Simulation summary

rhombohedral TiMg2GeO6 [R3, no. 146] / MACE-MPA-0+D3(BJ) (machine-learned potential) / shear modulus (Hill average) 88.22 GPa / Young's modulus (Hill average) 224.8 GPa / elastic constant C11 322.3 GPa / elastic constant C12 132.4 GPa / elastic constant C13 81.81 GPa / elastic constant C33 270.4 GPa
monoclinic MnWB8 [P2/m, no. 10] / PET-OMat-S (machine-learned potential) / shear modulus (Hill average) 204.5 GPa / Young's modulus (Hill average) 477.0 GPa
cubic MgBaGe [F-43m, no. 216] / LDA / shear modulus (Hill average) 10.96 GPa / Young's modulus (Hill average) 29.93 GPa / elastic constant C11 77.05 GPa / elastic constant C12 17.02 GPa / elastic constant C44 4.70 GPa / Poisson's ratio (Hill average) 0.365
Ga4As3Sb [Pmm2] / PET-OMat-S (machine-learned potential) / shear modulus (Hill average) 35.33 GPa / Young's modulus (Hill average) 87.14 GPa / Poisson's ratio (Hill average) 0.233 / Vickers hardness (empirical estimate) 5.334 GPa / longitudinal speed of sound in a polycrystal 4.450 km/s / transverse speed of sound in a polycrystal 2.624 km/s
CaCdCl4 [P2/m] / PBE+D4 / shear modulus (Hill average) 9.76 GPa / Young's modulus (Hill average) 25.12 GPa / Poisson's ratio (Hill average) 0.287
monoclinic PbRu2Si [P21, no. 4] / MACE-MPA-0 (machine-learned potential) / shear modulus (Hill average) 53.60 GPa / Young's modulus (Hill average) 143.1 GPa
Hf3Nb3CN5 [P2/m] / PET-MAD-S 1.6 (machine-learned potential) / shear modulus (Hill average) 111.8 GPa / Young's modulus (Hill average) 288.9 GPa / Poisson's ratio (Hill average) 0.293 / longitudinal speed of sound in a polycrystal 5.912 km/s / transverse speed of sound in a polycrystal 3.201 km/s / elastic Debye temperature 473.0 K
rhombohedral YRbF4 [R-3m, no. 166] / PET-MAD-S 1.6+D3(BJ) (machine-learned potential) / shear modulus (Hill average) 27.99 GPa / Young's modulus (Hill average) 72.41 GPa / elastic constant C11 103.2 GPa / elastic constant C12 54.04 GPa / elastic constant C13 32.02 GPa / elastic constant C33 89.19 GPa
rhombohedral V2Ti2HfN5 [R-3m, no. 166] / PET-OMat-S (machine-learned potential) / shear modulus (Hill average) 141.2 GPa / Young's modulus (Hill average) 355.8 GPa / elastic constant C11 410.3 GPa / elastic constant C12 146.0 GPa / elastic constant C13 172.6 GPa / elastic constant C33 418.5 GPa
hexagonal SiGe [P63/mmc, no. 194] / MACE-MPA-0 (machine-learned potential) / shear modulus (Hill average) 21.51 GPa / Young's modulus (Hill average) 58.99 GPa / energy relative to the P3m1 structure 334.4 meV/atom
monoclinic Ti3ZrSi3Ge [Pm, no. 6] / PET-OMat-S (machine-learned potential) / shear modulus (Hill average) 82.81 GPa / Young's modulus (Hill average) 207.0 GPa
trigonal GeSSe [P3m1, no. 156] / PET-MAD-S 1.6+D3(BJ) (machine-learned potential) / shear modulus (Hill average) 19.74 GPa / Young's modulus (Hill average) 50.84 GPa / elastic constant C11 128.6 GPa / elastic constant C12 56.28 GPa / elastic constant C13 12.01 GPa / elastic constant C33 34.43 GPa
cubic HgCs2Se [Fm-3m, no. 225] / PET-OMAD-S+D3(BJ) (machine-learned potential) / shear modulus (Hill average) 9.89 GPa / Young's modulus (Hill average) 25.66 GPa / elastic constant C11 26.37 GPa / elastic constant C12 18.45 GPa / elastic constant C44 17.93 GPa / Poisson's ratio (Hill average) 0.297
SnSi2C3 [Imm2] / PET-MAD-S 1.6 (machine-learned potential) / shear modulus (Hill average) 145.7 GPa / Young's modulus (Hill average) 347.4 GPa / Poisson's ratio (Hill average) 0.192 / Vickers hardness (empirical estimate) 22.00 GPa / longitudinal speed of sound in a polycrystal 8.891 km/s / transverse speed of sound in a polycrystal 5.489 km/s
orthorhombic Hg3CdS3Se [Amm2, no. 38] / Stillinger-Weber (force field) / shear modulus (Hill average) 26.13 GPa / Young's modulus (Hill average) 68.89 GPa / Poisson's ratio (Hill average) 0.318 / longitudinal speed of sound in a polycrystal 3.697 km/s / transverse speed of sound in a polycrystal 1.909 km/s / elastic Debye temperature 215.5 K
hexagonal Pb2Mo [P6222, no. 180] / r²SCAN / shear modulus (Hill average) 44.83 GPa / Young's modulus (Hill average) 117.0 GPa / elastic constant C11 141.0 GPa / elastic constant C12 61.90 GPa / elastic constant C13 76.89 GPa / elastic constant C33 210.0 GPa
cubic cadmium monoxide [Fm-3m, no. 225] / CHGNet 0.3.0 (machine-learned potential) / shear modulus (Hill average) 33.87 GPa / Young's modulus (Hill average) 91.67 GPa / elastic constant C11 146.6 GPa / elastic constant C12 82.81 GPa / elastic constant C44 35.25 GPa / Poisson's ratio (Hill average) 0.353
cubic SrTiO3 [Pm-3m] / BLYP / shear modulus (Hill average) 107.8 GPa / Young's modulus (Hill average) 265.7 GPa / elastic constant C11 305.0 GPa / elastic constant C12 95.94 GPa / elastic constant C44 110.0 GPa; vs measured: shear modulus = 117 GPa (cubic perovskite), Young's modulus = 285 GPa, C11 = 311.6 GPa (cubic perovskite, single crystal, 295 K, resonant ultrasound spectroscopy), C12 = 102 GPa (cubic, single crystal, 298 K), C44 = 124 GPa (single crystal)
tetragonal Cd5Se4Te [I-4m2, no. 119] / PET-OMat-S+D3(BJ) (machine-learned potential) / shear modulus (Hill average) 13.74 GPa / Young's modulus (Hill average) 37.60 GPa / elastic constant C11 71.55 GPa / elastic constant C12 29.90 GPa / elastic constant C13 42.32 GPa / elastic constant C33 57.19 GPa
orthorhombic Ga3InSb2As2 [Amm2, no. 38] / PET-OMat-S (machine-learned potential) / shear modulus (Hill average) 27.76 GPa / Young's modulus (Hill average) 69.72 GPa
trigonal GaInSb2 [P3m1, no. 156] / PET-OMat-S (machine-learned potential) / shear modulus (Hill average) 20.95 GPa / Young's modulus (Hill average) 53.35 GPa / elastic constant C11 68.41 GPa / elastic constant C12 27.88 GPa / elastic constant C13 19.28 GPa / elastic constant C33 83.21 GPa
monoclinic Mg6O5S [P2/m, no. 10] / MACE-MPA-0 (machine-learned potential) / shear modulus (Hill average) 73.67 GPa / Young's modulus (Hill average) 183.7 GPa
rhombohedral Cu3InS3 [R-3, no. 148] / MACE-MPA-0 (machine-learned potential) / shear modulus (Hill average) 23.73 GPa / Young's modulus (Hill average) 62.21 GPa / elastic constant C11 89.57 GPa / elastic constant C12 44.73 GPa / elastic constant C13 34.80 GPa / elastic constant C33 87.01 GPa
InGa3Se4 [P3m1] / PET-OMat-S+D3(BJ) (machine-learned potential) / shear modulus (Hill average) 17.85 GPa / Young's modulus (Hill average) 44.72 GPa / elastic constant C11 83.72 GPa / elastic constant C12 24.32 GPa / elastic constant C13 10.85 GPa / elastic constant C33 37.44 GPa
tetragonal SnSi5 [I-4m2, no. 119] / GFN1-xTB (tight binding) / shear modulus (Hill average) 36.32 GPa / Young's modulus (Hill average) 94.81 GPa / elastic constant C11 136.2 GPa / elastic constant C12 41.72 GPa / elastic constant C13 63.66 GPa / elastic constant C33 120.5 GPa
antifluorite dipotassium selenide / GGA-PBEsol / shear modulus (Hill average) 8.75 GPa / Young's modulus (Hill average) 22.50 GPa / elastic constant C11 30.81 GPa / elastic constant C12 10.80 GPa / elastic constant C44 8.00 GPa
YScInN3 [Cmcm] / PET-OMat-S+D3(BJ) (machine-learned potential) / shear modulus (Hill average) 110.8 GPa / Young's modulus (Hill average) 273.8 GPa / highest zone-centre vibration of the computed cell 542.8 cm⁻¹ / energy relative to the I4mm order -5.289 meV/atom / Poisson's ratio (Hill average) 0.235 / longitudinal speed of sound in a polycrystal 7.145 km/s
trigonal AlGaInAs3 [P3m1, no. 156] / GGA-PBE (remark: doubtful) / shear modulus (Hill average) 31.43 GPa / Young's modulus (Hill average) 79.26 GPa / elastic constant C11 100.3 GPa / elastic constant C12 38.94 GPa / elastic constant C13 26.27 GPa / elastic constant C33 114.0 GPa
monoclinic AuAsP2Se7 [C2, no. 5] / SevenNet-l3i5+D3(BJ) (machine-learned potential) / shear modulus (Hill average) 6.39 GPa / Young's modulus (Hill average) 17.77 GPa / Poisson's ratio (Hill average) 0.390 / longitudinal speed of sound in a polycrystal 2.558 km/s / transverse speed of sound in a polycrystal 1.087 km/s / elastic Debye temperature 125.5 K
rock-salt indium mononitride [Fm-3m, no. 225] / MACE-MPA-0 (machine-learned potential) / shear modulus (Hill average) 94.10 GPa / Young's modulus (Hill average) 238.5 GPa / elastic constant C11 275.3 GPa / elastic constant C12 118.7 GPa / elastic constant C44 106.4 GPa
trigonal Zn2CdMgSe4 [P3m1, no. 156] / MACE-MPA-0 (machine-learned potential) / shear modulus (Hill average) 18.92 GPa / Young's modulus (Hill average) 50.17 GPa / elastic constant C11 74.50 GPa / elastic constant C12 38.15 GPa / elastic constant C13 29.29 GPa / elastic constant C33 90.87 GPa
trigonal TaLi2OF5 [P31, no. 144] / SevenNet-l3i5+D3(BJ) (machine-learned potential) / shear modulus (Hill average) 36.41 GPa / Young's modulus (Hill average) 89.79 GPa / elastic constant C11 96.09 GPa / elastic constant C12 28.69 GPa / elastic constant C13 35.70 GPa / elastic constant C33 115.0 GPa